First-principles data

Crystal  Symmetry  System  Theory  Remark  Result  experiment
MgCd3Zn2O6  P3m1  -  r²SCAN+rVV10  -  formation energy -1.6 eV per atom  -
Al3PAsSb  P3m1  -  DFT-LDA  -  formation energy -0.4 eV per atom  -
PbGeSi4  P3m1  -  DFT (PBEsol)  -  volume 23 Å³ per atom  -
Ta5NbRh2  P-4m2  -  r²SCAN-L  -  volume 17 Å³ per atom  -
CaCuF6  R-3  -  MS1  -  spin polarisation near the Fermi level 100 %; largest spin moment on one atom 0.655 μB  -
FeGa  Pm-3m  -  HSE06 hybrid DFT  doubtful: the run may have ended in a false, metastable or unconverged electronic or spin state  net magnetic moment 1.4 μB per atom  -
PbCd3S4  I-42m  -  DFT-LDA  -  formation energy -0.6 eV per atom  -
In8Bi3P5  I-4m2  -  DFT (PBEsol)  metallic, and in good metals electrons carry most of the heat; the lattice part leaves out scattering by electrons, so may be too high  lattice thermal conductivity across the c axis at 300 K 3.583 W/(m K); lattice thermal conductivity along the c axis at 300 K 3.179 W/(m K)  -
Ag3Cu2  C2/m  -  EAM (force field)  -  bulk modulus 118 GPa  -
half-Heusler YNiSb  -  -3.6% biaxial strain in the (001) plane  PET-MAD-S 1.6+D3(BJ) (machine-learned potential)  -  mean lattice thermal conductivity at 300 K 11.11 W/(m K); lattice thermal conductivity across the c axis at 300 K 11.94 W/(m K); lattice thermal conductivity along the c axis at 300 K 9.437 W/(m K); mean lattice thermal conductivity at 300 K with a single isotope of each element 11.39 W/(m K)  unstrained YNiSb (F-43m): thermal conductivity 2.3 W/(m K) (300 K, lattice part)
cubic CdSe  F-43m  +2% uniaxial strain along [110], other dimensions held  DFT (PBEsol)  -  energy relative to the unstrained cell 2.616 meV/atom; uniaxial stress, positive in tension 1.506 GPa  -
ScIn2Ga2N5  Imm2  -  B1WC  -  calculated smallest direct gap 1.924 eV  -
RbO2Cl  C2/c  -  GAM  -  hole mass (harmonic mean over directions) 3.945 m_e  -
Rb2SiP2  Ibam  -  HSE06 hybrid DFT  -  calculated band gap 2.0 eV  -
FeCoPt2Ni4  C222  -  DFT (PBEsol)  -  bulk modulus 237 GPa  -
VFeCoGa  F-43m  -0.8% biaxial strain in the (001) plane  PBEsol+SOC  -  density of states within about 0.2 eV of the Fermi level 0.814 states/eV per atom; largest spin moment on one atom 0.548 μB; largest orbital moment on one atom, in size 0.004 μB  -